DFT results

| compound | space group | case | functional | result | measured |
|---|---|---|---|---|---|
| Li2VF6 | C2/m | - | hybrid DFT (HSE06) | calculated smallest direct band-gap energy Eg,dir 3.27 eV | - |
| AlZr3N2 | P6_3/mmc | - | DFT (r2SCAN) | modulus of rigidity 123 GPa; elastic modulus (E) 300 GPa | - |
| In2Ta3HSe6 | P-3c1 | - | r2SCAN+rVV10 | enthalpy of formation -0.73 eV/atom | - |
| GaPO4 | Pna2_1 | - | hybrid DFT (HSE06) | calculated smallest direct band-gap energy Eg,dir 6.74 eV; mass density 2.62 g cm⁻³; ΔE vs. competing phases 11 meV atom⁻¹ | GaPO4 (P3121): band gap 7.1 eV; GaPO4 (trigonal, P3121): density 3.567 g/cm³ |
| Zr3O5Cl2 | C2/m | (001) slab | DFT (r2SCAN) | γ_surf 0.02 J m-2 | - |
| Sc3WRe5 | R-3m | (0001) slab | DFT-PBEsol | workfunction 3.03 eV | - |
| Al2TiO5 | Amm2 | - | hybrid DFT (HSE06) | calculated smallest direct band-gap energy Eg,dir 5.08 eV | - |
| Al8SnO14 | C2/m | - | DFT (r2SCAN) | enthalpy of formation -3.02 eV/atom | - |
| 2H-TaS2 | P63/mmc | - | hybrid DFT (HSE06) | calculated bandgap energy 0.45 eV | - |
| CsK2Pd4Sn2 | Fmm2 | - | r2SCAN+rVV10 | calculated bandgap energy 0.00 eV | - |
| Y2BiScO6 | R-3 | - | DFT (r2SCAN) | mean atomic volume 14.1 Å³ per atom | - |
| LuFeCo | Imma | - | DFT (r2SCAN) | mass density 10.52 g cm⁻³; ΔE vs. competing phases -5 meV atom⁻¹; cohesion energy 4.76 eV/atom; electronic density of states at the Fermi level N(EF) 0.49 per eV per atom | - |